{"compound": "O₆Pb₂SnTi", "space_group": "P4/mmm", "method": "LAK", "calculated band-gap energy [eV]": 2.35}
{"compound": "SSeSn", "space_group": "P3̄m1", "system": "ε_biax = -2.4% in the (0001) plane", "method": "PET-OMat-S+D3(BJ) (machine-learned potential)", "strain energy [meV/atom]": 12.38, "average in-plane stress (tensile positive) [GPa]": -3.432}
{"compound": "CrTaO₄ (chromium(III) tantalate)", "space_group": "I4₁md", "system": "ε_biax = +2.4% in the (110) plane", "method": "CHGNet 0.3.0 (machine-learned potential)", "strain energy [meV/atom]": 8.005, "average in-plane stress (tensile positive) [GPa]": 4.830}
{"compound": "WMoN2", "space_group": "P-3m1", "system": "+3% biaxial strain in the (11-20) plane, other dimensions held", "method": "r²SCAN", "calculated band-gap energy [eV]": 0.00}
{"compound": "BaCaFeH₆", "space_group": "F4̄3m", "method": "LDA", "remark": "doubtful", "hole conductivity effective mass (directional harmonic mean) [m₀]": 6.464}
{"compound": "CdMn", "space_group": "Pm3̄m", "method": "revTPSS", "net spin moment [Bohr magnetons per atom]": 0.00}
{"compound": "Al₂MgO₆Zr", "space_group": "P4/mmm", "method": "GGA-PBEsol", "remark": "doubtful", "hole conductivity effective mass (directional harmonic mean) [m₀]": 0.868}
{"compound": "Co₂GeSiTi₂", "space_group": "P6̄", "system": "under uniaxial strain of +3% in the [0001] direction", "method": "r²SCAN", "mean atomic volume [Å3/atom]": 13.2}
{"compound": "TaNbNi2Al4", "space_group": "Cm", "system": "at 7.5 GPa", "method": "LDA", "calculated band-gap energy [eV]": 0.00}
{"compound": "lonsdaleite (carbon)", "method": "LDA", "mean atomic volume [Å3/atom]": 5.5, "experimental value": "volume = 5.66 Å³/atom (diffraction)"}
{"compound": "MgO₆Sn₂Zn", "space_group": "Cm", "method": "r²SCAN", "calculated minimum direct band gap [eV]": 2.223}
{"compound": "GeO₈Si₃", "space_group": "C2/m", "system": "ε_biax = +2% in the (100) plane", "method": "WC", "calculated band-gap energy [eV]": 3.33}